Computed values

With HSE06@PBE, we obtain for tetragonal LaBiAl2O6 (P42/mcm) (-3% (001) biaxial strain) a calculated bandgap of 3.99 eV.

With SevenNet-0 (machine-learned potential), we obtain for orthorhombic MgHfTiO5 (Amm2) (-3.6% axial strain in the [001] direction) an atomic volume of 12.4 Å3/atom.

Calculations on rhombohedral ordered W0.5Mo0.5S2 (R3m) with PBE+D3(BJ) yield an atomic volume of 17.3 Å3/atom.

Calculations on PdNiCu2Sn4 (P-3m1) with r²SCAN (remark: doubtful: it includes the strain energy of another functional's geometry) yield a formation energy of -0.20 eV per atom.

As measured, Ba2NiMoO6 (Fm-3m) at ambient pressure has an ordered moment of 2.04 μB (for Ni, neutron powder diffraction). Calculations on double perovskite Ba2NiMoO6 (Fm-3m) (at 4 gigapascals) with GGA-PBE yield a largest local spin magnetic moment μ_spin of 1.589 μ_B.

With rSCAN, we obtain for a freestanding sheet of InSe (in-plane strain: +2.4%, biaxial) (remark: doubtful) a hole effective mass m_h* harmonically averaged over directions of 2.521 m_e.

In experiments on unstrained SnO2 (rutile, P42/mnm), the band gap is 3.8 eV (powder, UV-vis-NIR diffuse reflectance). Calculations on tetragonal SnO2 (I41/amd) (in the unit cell of TiO2) with HSE03 yield a calculated smallest valence-to-conduction band gap at the same k-point of 5.842 eV.

Calculations on orthorhombic LiCaN (Pnma) (+1% (001) biaxial strain) with GGA-PBEsol yield a lowest ω_opt(Γ) (< 0 if imaginary) of 132.5 cm^-1, a one-third of the trace of the high-frequency dielectric tensor of 5.934 and a static refractive index n(0) averaged over directions of 2.436.

In experiments on unstrained MnTe (NiAs type, P63/mmc), the optical gap is 1.3 eV (bulk, p-d transition). Calculations on MnTe (Cmc21) (+1.5% uniaxial strain along [010]) with vdW-DF2 yield a calculated bandgap of 1.39 eV.

With GGA-PBEsol, we obtain for orthorhombic ordered Hf0.6Zr0.4N (Immm) a cell parameter a of 3.191 angstrom, a lattice constant b of 4.517 angstrom, a unit-cell parameter c of 16.01 angstrom, a theoretical density of 11.34 g/cc, an average nearest-neighbour interatomic distance of 2.238 angstrom and a shortest Hf–neighbor distance in the first coordination shell of 2.225 angstrom.

Measurements on NiWO4 (P2/c) find a volume of 10.65 Å³/atom (diffraction). With optB88-vdW, we obtain for NiWO4 (Cmmm) (spins alternating (010) planes) an atomic volume of 10.7 Å3/atom.

Calculations on Si8Ge7C (F-43m) (+2% biaxial strain in the (001) plane) with GGA-PBEsol (remark: doubtful) yield a ΔE vs. the undeformed cell of 6.917 meV atom⁻¹.

In experiments on PtSe2 (P-3m1), the volume is 20.18 Å³/atom (diffraction). With rev-vdW-DF2, we obtain for CdI2-type PtSe2 an atomic volume of 20.9 Å3/atom.

Calculations on Mo2Rh2Cu (I4mm) with GGA-PBE yield a calculated bandgap of 0.00 eV.

With HSE, we obtain for monoclinic HfGeSiO6 (P2) a calculated bandgap of 6.25 eV.

Calculations on hexagonal Cu4AlSi (P-6m2) (in the unit cell of Ni4AlSi) with LDA yield a N(E) within ~0.2 eV of E_F of 0.248 states/eV per atom.